| Crystal | Symmetry | Case | Theory | Remark | Result | experiment |
|---|---|---|---|---|---|---|
| TaZn2Al | P4/mmm | - | r²SCAN | doubtful | average vF 7.488 10⁵ m/s | - |
| Ba2ScRuO6 | Fm-3m | - | PBEsol+DMFT | not the ground state | long-time d-shell moment in the paramagnet (maximum over sites) 2.308 μ_B; instantaneous d-shell moment (maximum over sites) 2.633 μ_B | - |
| YZrP2 | R-3m | - | GGA-PBEsol | - | directionally averaged resistivity–mean free path product 13.99 10⁻¹⁶ Ω m²; (ρλ)_ab 13.83 10⁻¹⁶ Ω m²; c-axis resistivity–mean free path product 14.32 10⁻¹⁶ Ω m²; Hill-averaged Poisson ratio 0.243; longitudinal sound speed in the polycrystalline material 6.501 km/s; shear sound speed (polycrystalline) 3.787 km/s | - |
| TiTa4 | R-3m | -2.4% biaxial strain in the (0001) plane | PET-OMAD-S (machine-learned potential) | - | E(ε) − E(0) 9.766 meV atom⁻¹; average of the two in-plane principal stresses (tension taken as positive) -3.927 GPa | - |
| C | Fd-3m | +2.4% uniaxial strain along [111] | DFT-LDA | - | static εr 6 | unstrained C (diamond, Fd-3m): static permittivity 5.7 (dc) |
| anatase hafnia | - | at 3 GPa | PET-OMAD-S (machine-learned potential) | - | mean atomic volume 14 Å³/atom | HfO2 (P21/c) at ambient pressure: volume 11.53 Å³/atom (diffraction) |
| Li7O2Cl3 | I4/mmm | - | GGA-PBEsol | - | stiffness matrix element C33 85.39 GPa; stiffness matrix element C44 33.14 GPa; Hill-averaged Poisson ratio 0.224; longitudinal sound speed in the polycrystalline material 6.644 km/s; shear sound speed (polycrystalline) 3.961 km/s; elastic-constant Debye temperature TD 565.0 K | - |
| BaCu2Se2 | I4/mmm | - | r2SCAN+D3(BJ)+SOC | - | calculated band gap 0.7 eV | BaCu2Se2 (Pnma): band gap 1.63 eV (diffuse reflectance) |